DFT results

ordered Ta0.5Nb0.5W [Fm-3m, no. 225] / DFT-HSE06 / bulk modulus: 259 GPa
BaSr2H3O3Br3 [R3] / DFT-PBEsol / volume: 19.8 Å³ per atom
SnC [P4_2/mnm, no. 136], -0.5% uniaxial strain along [001] / rev-vdW-DF2 / volume: 17.0 Å³ per atom
BaMgSn2Te4 [P2/m, no. 10] / PET-OMAD-S (machine-learned potential) / volume: 33.0 Å³ per atom
NaKS [F-43m, no. 216] / DFT-PBEsol / formation energy: -1.03 eV per atom
cubic perovskite SrFeO3 [Pm-3m], -3% biaxial strain in the (110) plane / LDA+SOC / density of states within about 0.2 eV of the Fermi level: 0.246 states/eV per atom / largest spin moment on one atom: 2.629 μB / largest orbital moment on one atom, in size: 0.023 μB [observed: unstrained SrFeO3 (cubic perovskite, Pm-3m): ordered moment = 2.96 μB (single crystal, for Fe, 2 K, single-crystal neutron diffraction)]
WMoRu2 [Pmmm] / DFT-PBEsol (remark: without LO-TO splitting) / highest zone-center phonon frequency: 228 cm⁻¹
BaCu2Sn [R-3m, no. 166] / DFT-PBEsol / bulk modulus: 53 GPa
Cu7Co [Fm-3m] / HISS (remark: not the ground state) / density of states within about 0.2 eV of the Fermi level: 0.227 states/eV per atom / spin polarisation near the Fermi level: 2.01 % / largest spin moment on one atom: 2.014 μB
LaBiAl2O6 [Imm2, no. 44] / DFT-r2SCAN / lattice constant a: 5.377 Å / lattice constant b: 7.542 Å / lattice constant c: 5.424 Å / density: 7.518 g/cm³ / mean distance to the nearest neighbour: 1.984 Å
ZrCoZn [Cmcm, no. 63], +1.6% uniaxial strain along [001], other dimensions held / DFT-r2SCAN (remark: without LO-TO splitting) / highest zone-center phonon frequency: 245 cm⁻¹
Fe2Si [P-3m1, no. 164], +1% biaxial strain in the (0001) plane / DFT-PBEsol / lattice constant a: 3.922 Å / lattice constant c: 4.748 Å / density: 7.339 g/cm³ / mean distance to the nearest neighbour: 2.366 Å / shortest distance from Fe to its first shell of neighbours: 2.361 Å / longest distance from Fe to its first shell of neighbours: 2.421 Å [observed: unstrained Fe2Si (hexagonal, P-3m1): a = 4.052 Å; unstrained Fe2Si (phase not stated): density = 7 g/cm³]
AsS2 [C2/m, no. 12] / r2SCAN+D3(BJ) / volume: 21.4 Å³ per atom
zinc-blende InSb [F-43m, no. 216], +2.4% uniaxial strain along [110] / DFT-r2SCAN (remark: without LO-TO splitting) / highest zone-center phonon frequency: 173 cm⁻¹ [observed: unstrained InSb (zincblende, F-43m): highest zone-centre phonon = 179.6 cm⁻¹ (300 K, polarized micro-Raman)]
orthorhombic ZnGeN2 [Pna2_1, no. 33] / DFT-r2SCAN / formation energy: -0.33 eV per atom
LiZnSeCl [R3m, no. 160] / DFT-PBEsol / calculated band gap: 2.05 eV
NaCdTeI [R3m, no. 160] / PET-OMAD-S (machine-learned potential) / lowest optical phonon at the zone centre (negative if imaginary): 19.78 cm⁻¹
MgBi2HfO6 [R3], +4.5% shear strain between [11-20] and [0001] / DFT-HSE06 (remark: without LO-TO splitting) / highest zone-center phonon frequency: 704 cm⁻¹
CaPdZn6 [P4/mmm, no. 123] / DFT-PBEsol (remark: without LO-TO splitting) / highest zone-center phonon frequency: 221 cm⁻¹
Hf2Ta3Pt [R-3m, no. 166] / DFT-HSE06 (remark: without LO-TO splitting) / highest zone-center phonon frequency: 242 cm⁻¹
ordered Ba0.75Ca0.25S [P4/mmm, no. 123], on the lattice of Ba3CaSe4 / DFT-r2SCAN / lowest optical phonon at the zone centre (negative if imaginary): -79.77 cm⁻¹ / mean electronic relative permittivity: 4.252 / long-wavelength refractive index (mean over directions): 2.062 / birefringence (extraordinary less ordinary index): 0.001
Sr4BiTeSBr [I-4m2, no. 119] / r2SCAN+SOC / formation energy: -1.91 eV per atom
In4Sn4BiSb3 [P-43m, no. 215] / DFT (LDA) (remark: doubtful) / density of states within about 0.4 eV of the Fermi level: 0.488 states/eV per atom
La2Ir2Ni [Immm, no. 71] / DFT-PBEsol / bulk modulus: 125 GPa